First-principles data

rhombohedral InNaSe₂ [R-3m]; r2SCAN; volume 24.1 Å³ per atom [experiment: volume 23.79 Å³/atom (diffraction)]
orthorhombic ClRb₅S₂ [Pnma]; r2SCAN+rVV10; calculated band gap 1.89 eV
K2CoPdF6 [P4/mbm]; r2SCAN linear response, Monte Carlo; Néel temperature by linear response 442 K
rhombohedral BiF₆Rb [R-3]; PBE; density 4.41 g/cm³; energy above competing phases -203 meV/atom; cohesive energy 3.50 eV/atom
monoclinic Ba₃Ge₂O₇ [C2]; HSE06; volume 17.0 Å³ per atom
cubic BeF₆HgRb₂ [Fm-3m]; PBE0; formation energy -2.51 eV per atom
tetragonal LaPbSe₆Tl [I4cm]; r2SCAN; formation energy -0.88 eV per atom
cubic Ni₃Sb₄Ti₃ [I-43d]; r2SCAN+rVV10; density 7.76 g/cm³; cohesive energy 4.51 eV/atom
Pb2LuTaO6 [I4]; r2SCAN+rVV10; net magnetic moment 0.00 μB per atom
tetragonal Co₂H₆LiMg [P4/mmm]; r2SCAN; net magnetic moment 0.00 μB per atom
HfNiPdAl [P4/nmm]; r2SCAN; volume 15.0 Å³ per atom
VO(AsO4) [P1]; r2SCAN; formation energy -1.86 eV per atom
orthorhombic KN₇P₄ [Pnma], gap: HSE06, wavelength: 589, thickness: 500; an independent-particle absorption spectrum (r2SCAN, shifted to HSE06's gap); calculated height of the onset of absorption above the band gap 0.30 eV; refractive index at 589 nm 1.96; birefringence at 589 nm 0.041
tetragonal AuK₃Mn₂O₄ [P4/mmm]; r2SCAN; volume 16.9 Å³ per atom
orthorhombic AgRbSc₂Se₄ [Cmcm]; r2SCAN+rVV10; formation energy -1.49 eV per atom
RhBi3 [Pnma]; r2SCAN+rVV10; formation energy -0.13 eV per atom
cubic Ba₂O₆PdW [Fm-3m]; r2SCAN+U; formation energy -2.41 eV per atom
UAuSi [P63/mmc]; PBE; volume 20.8 Å³ per atom [experiment: UAuSi (P-6m2): volume 20.18 Å³/atom (diffraction)]
monoclinic AsF₇RbSb [P2₁]; r2SCAN+D3; density 3.87 g/cm³
hexagonal AuLaSb [P6₃/mmc]; r2SCAN+rVV10; bulk modulus 74 GPa
TlCuZrSe3 [Cmcm]; HSE06; formation energy -1.03 eV per atom
A15 AlMo₃; r2SCAN; volume 15.1 Å³ per atom
rhombohedral InLiMnS₃ [R3m]; r2SCAN; gain of the lowest order found, collinear or not, over the try's own 15.4 meV per magnetic atom; gain of a non-collinear order with the crystal held 17.1 meV per magnetic atom; angle between the nearest spins that lie on no one line 120 °; gain of a non-collinear order over the lowest collinear one 15.4 meV per magnetic atom; gain of a non-coplanar order over the lowest flat or collinear one 0.0 meV per magnetic atom; lead of the lowest order, collinear or not, over parallel spins 159 meV per magnetic atom
hexagonal GdPt₃ [P6₃/mmc]; r2SCAN; density 17.39 g/cm³; energy above competing phases 57 meV/atom; cohesive energy 6.21 eV/atom; states at Fermi level 0.86 per eV per atom
orthorhombic Bi₂MoO₆ [Pca2₁]; r2SCAN; volume 13.9 Å³ per atom [experiment: volume 13.62 Å³/atom (diffraction)]
monoclinic Al₂CaO₆Si [C2]; r2SCAN; volume 10.5 Å³ per atom
hexagonal CuGdSn [P6₃mc]; r2SCAN; density 8.56 g/cm³; energy above competing phases 6 meV/atom; cohesive energy 4.36 eV/atom; states at Fermi level 0.11 per eV per atom
orthorhombic Ba₂O₆OsSc [Cmcm]; r2SCAN; largest atomic moment 1.18 μB; magnetisation 0.00 T
hexagonal CsI₃Nb [P-6m2]; r2SCAN+rVV10; density 5.22 g/cm³; energy above competing phases 54 meV/atom; cohesive energy 3.42 eV/atom
orthorhombic ClMnO [Pmmn]; PBE; volume 18.6 Å³ per atom
tetragonal AsAu₇Ba [P4/nmm]; r2SCAN; density 13.94 g/cm³; energy above competing phases 50 meV/atom; cohesive energy 3.52 eV/atom; states at Fermi level 0.35 per eV per atom
B2 MgTm [Pm-3m]; PBE (remark: 4f moments left out); net magnetic moment 0.00 μB per atom